First-principles data

Within PET-MAD-S 1.6 (machine-learned potential), Nb<sub>3</sub>P<sub>2</sub> (P4/mbm) is found to have a volume of 15 Å³/atom.

Mg<sub>2</sub>Hf<sub>2</sub>SbAs (Cmcm) ((001) in-plane biaxial strain of +1%, no out-of-plane cell relaxation) was studied in hybrid DFT (HSE06), where its density of states within about 0.4 eV of the Fermi level equals 0.364 states/eV per atom, its energy relative to the unstrained cell equals 2.789 meV/atom and its mean in-plane stress, positive in tension equals 2.015 GPa.

zeta-V<sub>4</sub>C<sub>3</sub> was studied in HSE12+SOC, where its calculated band gap equals 0.0 eV.

Within HSE06@PBE, WSSe (Pm) (ε_[001] = +2.25%, uniaxial) is found to have a calculated smallest direct gap of 1.721 eV. In the lab, WSSe (alloy, P63/mmc) shows an optical gap of 1.77 eV (1 layer, micro-photoluminescence peak).

AuGaOS (P2<sub>1</sub>/c) was studied in mBJ, where its median energy of the optical transitions equals 6.604 eV.

Within DFT (PBEsol), CsTlRuBr<sub>6</sub> (I-4m2) is found to have a volume of 30 Å³/atom.

Within mBJ, La<sub>4</sub>PtO<sub>8</sub> (Cmmm) (remark: doubtful) is found to have a mean electron effective mass of 1.23 m_e.

Within PET-OMAD-S (machine-learned potential), Pb<sub>3</sub>Be<sub>3</sub>S<sub>2</sub>Se<sub>4</sub> (Cm) (+1.5% strain along the [010] axis, no transverse cell relaxation) is found to have an energy relative to the unstrained cell of 1.083 meV/atom and a uniaxial stress, positive in tension of 0.956 GPa.